DFT results

V3AuN [Pm-3m] | r2SCAN (remark: doubtful: it includes the strain energy of another functional's geometry) | formation energy -0.6 eV/atom
Co2Fe4SiGe [P-4m2, no. 115] | r2SCAN | magnetic moment 1.4 μB/atom
NiAlMo8W2 [P-1, no. 2] | HSE06 | computed band gap 0.0 eV
NiCoCl6 [R3m, no. 160] | BEEF-vdW (remark: doubtful: it includes the strain energy of another functional's geometry) | formation energy -0.6 eV/atom
PdPtGe2 [Pmn21, no. 31] | PBEsol+DMFT | computed band gap 0.0 eV
CoCuAuAgSn4 [Cm] | HISS | computed band gap 0.0 eV
Pt5CuZn4 [P4/mmm] | r2SCAN | volume 14 Å³/atom
Sn4CuAu2 [C2/m, no. 12] | GAM (remark: doubtful: it includes the strain energy of another functional's geometry) | formation energy 0.1 eV/atom
Mg3Cd2ZnSe6 [P3m1] | LDA | computed band gap 1.1 eV
Pt2CoMo [Pmm2, no. 25], spins up-up-down-down | PBEsol | mean distance to the nearest neighbour 2.664 Å
Co4Cu5Ni [P2/m] | EAM (force field) (remark: without LO-TO splitting) | highest zone-center phonon 302 cm-1
NbNaO2 [P-6m2, no. 187] | HSE06 | volume 11 Å³/atom [expt.: NbNaO2 (P63/mmc): volume = 11.01 Å³/atom (diffraction)]
In3CuSc2 [P3m1, no. 156] | N12 | density of states within about 0.2 eV of the Fermi level 0.430 states/eV per atom
Al5P2AsSb2 [Imm2] | HSE06 | computed smallest direct gap 1.527 eV
C2H12Ga2N2 [P21/c, no. 14], at 2 GPa | TM (remark: doubtful) | hole mass (harmonic mean over directions) 1.900 m_e
Zr3GaC [Pm-3m] | MS-B86bl | density of states within about 0.2 eV of the Fermi level 0.460 states/eV per atom
Mg4SSe2Te [I-42m, no. 121] | PBEsol | electron effective mass 0.20 m_e
Zr3IrCoNiAl3 [P-6], +3.6% biaxial strain in the (0001) plane, other dimensions held | r2SCAN (remark: doubtful) | energy relative to the unstrained cell 41.51 meV/atom
Mo2NbS4 [C2/m, no. 12] | RPA@PBEsol (remark: doubtful: it includes the strain energy of another functional's geometry) | formation energy -0.9 eV/atom
CuAg2PO4 [P1, no. 1], +1.6% uniaxial strain along [001] | LAK | electron effective mass 0.86 m_e
Na3BrI2 [Imm2, no. 44] | HSE06 (remark: doubtful: it includes the strain energy of another functional's geometry) | formation energy -1.5 eV/atom
As4SnS8 [F-43m, no. 216], at 4.5 GPa | PBEsol | electron effective mass 0.29 m_e
In2Al3Y3N8 [P2/m, no. 10], on the lattice of Y3Sc3In2N8 | r2SCAN | electron effective mass 0.21 m_e
monoclinic CoLi2S2O8 | PBE+U | largest spin moment on one atom 2.770 μB [expt.: ordered moment = 3.33 μB (for Co, 1.85 K, neutron powder diffraction)]